compound, space group, case, observed, theory, remark, result
MnHfO₂Br₂, Pmm2, +1.2% uniaxial strain along [010], -, rev-vdW-DF2, -, maximum spin magnetic moment on a single atom 4.351 μB; E(ε) − E(0) 1.198 meV per atom; uniaxial stress (tension positive) 1.640 GPa
InGa2P3, P3m1, +0.5% biaxial strain in the (0001) plane, -, PBEsol, doubtful, static εr 13.7
intermetallic NiPtAg₂Cu₄, P4/mmm, +2.4% biaxial strain in the (001) plane, -, EAM (force field), -, mean atomic volume 13.8 Å3/atom
lead tin titanium oxide Pb₂SnTiO₆, R3m, -, -, HSE06, "doubtful: the step to a band edge, which was taken from another method's bands, may not hold here", calculated smallest direct gap 4.321 eV
Ba2Ag2CSe, P-6m2, -, -, revPBE+D3(BJ), doubtful, "near-Fermi-level density of states (DOS, window half-width ≈ 0.2 eV) 0.101 states/eV per atom"
ordered Mg₀.₅Zn₀.₅Te, P3m1, "+2.4% biaxial strain in the (0001) plane, other dimensions held", -, PBEsol, -, calculated VBM–CBM gap 1.21 eV
manganese titanium oxide Mn₂TiO₅, Cmcm, -, -, PBE+U, -, "calculated band gap on the k-point mesh, which may exceed the true gap (0 if below 0.1 eV) 0.00 eV"
lithium hydroxide (LiOH), P4/nmm, "+1.5% uniaxial strain along [100], other dimensions held", -, GW (G0W0 from PBE), -, calculated smallest direct gap 7.429 eV
rock-salt LaS, Fm-3m, -, "Debye temperature = 276 K (calorimetric, low-temperature specific heat)", PBEsol, -, "elastic stiffness constant C44 23.13 GPa; ν (Hill average) 0.293; speed of sound (longitudinal, polycrystalline) 5.051 km/s; polycrystalline shear wave velocity 2.731 km/s; Debye temperature (elastic) 312.7 K"
BaPbSn2O6, P4/mmm, -, -, LDA+U, -, calculated VBM–CBM gap 1.15 eV
tetragonal BaTiO3, P4mm, -1% biaxial strain in the (001) plane, -, PBEsol, -, out-of-plane strain ε⊥ for the (001) orientation 1.347 %
intermetallic FeNi, Pm3̄m, -, "Fe0.5Ni0.5 (alloy, Fm-3m): saturation moment per atom = 1.56 μB (single crystal, 300 K, disordered, volume magnetization)", AM05, -, magnetic moment per atom 1.74 μB per atom
indium gallium aluminum oxide InGa₂AlO₆, Cm, +2% biaxial strain in the (010) plane, -, PBE, doubtful, harmonic average of the effective mass of holes over crystal directions 4.687 m₀
intermetallic LaFe₃Sn₂, P6/mmm, on the lattice of LaRu3Sn2, -, PBE+rVV10L, -, magnetic moment per atom 1.06 μB per atom
Al₄P₃N, Amm2, -, -, MACE-MPA-0 (machine-learned potential), without LO-TO splitting, highest phonon wavenumber at q = 0 (without LO–TO splitting) 548 cm⁻¹
Sn2ZrHfO6, R3m, -, -, r²SCAN, -, electron effective mass m* 0.43 m₀
ordered Zr₀.₅Ti₀.₅I₄, C2, -, -, HSE06, -, calculated VBM–CBM gap 1.96 eV
Cr₂F₃Cl₃, -, "2D sheet, +2.4% uniaxial strain in its plane, at right angles to a shortest lattice vector", -, PBEsol, doubtful, valence band maximum below the vacuum level 6.21 eV
Hf3Nb3C4, P3m1, at 5 GPa, -, PBEsol, -, "near-Fermi-level density of states (DOS, window half-width ≈ 0.2 eV) 0.487 states/eV per atom"
LiV₂O₄ spinel, -, +1.5% biaxial strain in the (001) plane, -, LDA, -, magnetic moment per atom 0.28 μB per atom
willemite-II silicon nitride, I4̄3d, +1.12% shear strain between [001] and [110], unstrained Si3N4 (amorphous): band gap = 5.0 eV (stoichiometric), PBE, -, calculated VBM–CBM gap 3.97 eV
intermetallic Ag₂CuAl, P3m1, at 2.5 GPa, -, EAM (force field), -, mean atomic volume 15.5 Å3/atom
tin molybdenum selenide SnMoSe₄, P6̄m2, -, -, rev-vdW-DF2, -, unit-cell parameter a 3.519 Å; c-axis length 12.90 Å; calculated density 6.367 g/cm^3; avg. NN distance rNN 2.657 Å; shortest Mo–X distance (X in the first shell) 2.589 Å; longest Mo–neighbour distance in the first coordination sphere 2.589 Å
strontium calcium zirconium oxide SrCaZr₂O₆, Imm2, -, -, SevenNet-0+D3(BJ) (machine-learned potential), -, lowest q = 0 optical phonon frequency ν_opt (minus sign if imaginary) -54.60 cm⁻¹